Calculated properties

- S2 Sn1 (space group I41/amd), substitutional Se impurity at the Sn site, 1/8 substitution: r2SCAN meta-GGA lattice constant a 7.358 Å, lattice constant c 10.38 Å, mean distance from the doped site to its 6 nearest neighbours 2.546 Å, change in volume per atom -1.109 %
- Hf2 S4 Se2 Ta1 (space group P3m1), substitutional Y impurity at the Ta site, 1/4 substitution: rVV10 lattice constant a 3.679 Å, lattice constant c 17.90 Å, mean distance from the doped site to its 6 nearest neighbours 2.749 Å, change in volume per atom 2.492 %
- SrV2O6 (space group C2/c): r2SCAN meta-GGA lattice constant a 10.85 Å, lattice constant b 10.53 Å, lattice constant c 5.921 Å, density 2.967 g/cm³, mean distance to the nearest neighbour 1.771 Å, β of the conventional cell 109.0 °
- ordered W0.5Mo0.5S2 (space group P-6m2), substitutional Br impurity at the S site (next to 3 Mo), 1/16 substitution: r2SCAN+D3(BJ) lattice constant a 3.180 Å, lattice constant c 12.47 Å, mean distance from the doped site to its 3 nearest neighbours 2.648 Å, change in volume per atom 1.548 %
- Pd5Ni3 (space group P4/mmm), Ag substituting for Ni (site 1 of 2), 8.33% Ag: DFT (PBEsol) lattice constant a 2.696 Å, lattice constant c 14.64 Å, mean distance from the doped site to its 12 nearest neighbours 2.676 Å, change in volume per atom 1.405 %
- Hf1 N6 Ta3 (space group P21/m): r2SCAN meta-GGA lattice constant a 8.541 Å, lattice constant b 3.075 Å, lattice constant c 8.711 Å
- B1 F5 Zn1 (space group C2/c), substitutional Au impurity at the Zn site, 1/4 substitution: HSE06 hybrid DFT lattice constant a 7.361 Å, lattice constant b 8.333 Å, lattice constant c 7.229 Å, mean distance from the doped site to its 2 nearest neighbours 1.993 Å, change in volume per atom 6.202 %
- Ba6 Ni5 O15 (space group R32), substitutional Co impurity at the Ni site (site 2 of 3), 1/5 substitution: r2SCAN meta-GGA lattice constant a 9.934 Å, lattice constant c 12.71 Å, mean distance from the doped site to its 6 nearest neighbours 1.909 Å, change in volume per atom -0.138 %
- Cr2 Mo1 (space group Fd-3m), substitutional Co impurity at the Cr site, 1/16 substitution: r2SCAN meta-GGA lattice constant a 6.743 Å, mean distance from the doped site to its 6 nearest neighbours 2.414 Å, change in volume per atom -0.633 %
- Y3RuI3 (space group P21/m), La substituting for Y (12-fold site), 1 in 12: r2SCAN meta-GGA lattice constant a 8.908 Å, lattice constant b 4.281 Å, lattice constant c 12.18 Å, mean distance from the doped site to its nearest neighbour 2.478 Å, change in volume per atom 1.486 %
- Co1 Fe2 (space group P-6m2), substitutional Ni impurity at the Co site, 12.5% Ni-doped: DFT (PBEsol) (remark: doubtful: the cells may be in different spin or electronic states, so their differences needn't come from the stated change) lattice constant a 2.439 Å, lattice constant c 11.70 Å, mean distance from the doped site to its 12 nearest neighbours 2.440 Å, change in volume per atom 2.154 %
- Co1 Mn2 Sn1 (space group F-43m), substitutional Fe impurity at the Sn site, 12.5% Fe-doped: DFT (PBEsol) (remark: doubtful) lattice constant a 5.880 Å, mean distance from the doped site to its 8 nearest neighbours 2.384 Å, change in volume per atom -1.883 %
- ordered Mg0.75Hg0.25Se (space group Pmn21), substitutional Au impurity at the Hg site, 1/4 substitution: HSE06 hybrid DFT lattice constant a 8.369 Å, lattice constant b 7.411 Å, lattice constant c 6.947 Å, mean distance from the doped site to its 4 nearest neighbours 2.611 Å, change in volume per atom -0.642 %
- Ac1 Na1 Te2 (space group R-3m): r2SCAN meta-GGA lattice constant a 4.772 Å, lattice constant c 22.59 Å
- antiperovskite Sc3InN (space group Pm-3m), substitutional Ge impurity at the In site, 1/7 substitution: r2SCAN meta-GGA lattice constant a 4.439 Å, mean distance from the doped site to its 12 nearest neighbours 3.108 Å, change in volume per atom -1.067 %
- S4 V5 (space group I4/m): DFT (PBEsol) lattice constant a 8.861 Å, lattice constant c 3.117 Å, density 5.197 g/cm³, mean distance to the nearest neighbour 2.321 Å, mean distance from V to its 7 nearest neighbours 2.445 Å [experimental value: a = 8.988, c = 3.224 Å (diffraction)]
- Au1 In8 La2 (space group P4/mmm), substitutional Gd impurity at the La site, 1/8 substitution: DFT (PBEsol) lattice constant a 4.761 Å, lattice constant c 12.19 Å, mean distance from the doped site to its 13 nearest neighbours 3.319 Å, change in volume per atom -0.642 %
- Cu7 Ge1 (space group Fm-3m), substitutional Sn impurity at the Ge site, 1/4 substitution: r2SCAN meta-GGA lattice constant a 7.287 Å, mean distance from the doped site to its 12 nearest neighbours 2.637 Å, change in volume per atom 1.832 %
- S1 Se1 W1 (space group P-6m2): r2SCAN+rVV10 lattice constant a 3.236 Å, lattice constant c 12.83 Å
- Pd1 Sn3 Sr2 (space group Fmmm): DFT (PBEsol) lattice constant a 9.114 Å, lattice constant b 9.364 Å, lattice constant c 16.23 Å
- Au5GaSn4 (space group P1), As substituting for Sn (site 2 of 4), 1 in 12: r2SCAN meta-GGA lattice constant a 5.569 Å, lattice constant b 6.265 Å, lattice constant c 6.993 Å, mean distance from the doped site to its 7 nearest neighbours 2.924 Å, change in volume per atom -0.246 %
- Cs1 Lu1 Te2 (space group P63/mmc): r2SCAN meta-GGA lattice constant a 4.461 Å, lattice constant c 17.77 Å
- rock-salt ScN (space group Fm-3m), Y substituting for Sc, 1 in 27: r2SCAN meta-GGA lattice constant a 4.515 Å, mean distance from the doped site to its 6 nearest neighbours 2.325 Å, change in volume per atom 1.121 %
- Br1 Te2 (space group Pnma), substitutional I impurity at the Te site (site 1 of 4), 1/32 substitution: r2SCAN+D3(BJ) (remark: doubtful: two programs disagree under rVV10) lattice constant a 15.28 Å
- PdGeSe3 (space group C2/m): r2SCAN+rVV10 lattice constant a 14.77 Å, lattice constant b 3.639 Å, lattice constant c 9.462 Å, density 5.647 g/cm³, mean distance to the nearest neighbour 2.392 Å, β of the conventional cell 105.8 °
- Fe2Si3 (space group P-3m1), Ru substituting for Fe, 1 in 18: r2SCAN meta-GGA lattice constant a 3.819 Å, lattice constant c 4.656 Å, mean distance from the doped site to its 11 nearest neighbours 2.495 Å, change in volume per atom 1.106 %
- Al2 Cu3 Hf2 Ni1 (space group P3m1): r2SCAN meta-GGA lattice constant a 4.153 Å, lattice constant c 7.906 Å, density 9.284 g/cm³, mean distance to the nearest neighbour 2.518 Å, shortest distance between two atoms 2.465 Å
- As1 Ba1 Tl1 (space group P3m1), substitutional Zn impurity at the Tl site, 1/9 substitution: r2SCAN meta-GGA lattice constant a 4.613 Å, lattice constant c 5.381 Å, mean distance from the doped site to its 3 nearest neighbours 2.627 Å, change in volume per atom -2.116 %
- Ba2 Fe1 Nb1 O6 (space group P4/mmm), substitutional Hf impurity at the Nb site, 1/4 substitution: DFT (PBEsol) (remark: not the ground state) lattice constant a 4.013 Å, lattice constant c 8.120 Å, mean distance from the doped site to its 6 nearest neighbours 2.060 Å, change in volume per atom 0.429 %
- Co4 Mn3 Pt1 (space group P-4m2), substitutional Ru impurity at the Co site (site 2 of 3), 1/16 substitution: DFT (PBEsol) (remark: doubtful) lattice constant a 3.588 Å, lattice constant c 7.098 Å, mean distance from the doped site to its 12 nearest neighbours 2.513 Å, change in volume per atom 0.931 %
- Sc2 Se3 (space group R-3), substitutional Sn impurity at the Sc site (site 3 of 3), 1/16 substitution: r2SCAN meta-GGA lattice constant a 6.721 Å, lattice constant c 19.06 Å, mean distance from the doped site to its 6 nearest neighbours 2.811 Å, change in volume per atom 0.736 %
- hP12-WB2, substitutional Co impurity at the W site, 1/16 substitution: r2SCAN meta-GGA lattice constant a 3.003 Å, lattice constant c 13.95 Å, mean distance from the doped site to its 10 nearest neighbours 2.351 Å, change in volume per atom -0.590 %